SrReO3 (Pm-3m, cubic) by r²SCAN → mean atomic volume 12.6 Å³/atom
Mn2(PO4)F (C2/c, monoclinic) by r²SCAN+rVV10 → mean atomic volume 11.8 Å³/atom; vs experimental value: volume 11.92 Å³/atom (diffraction)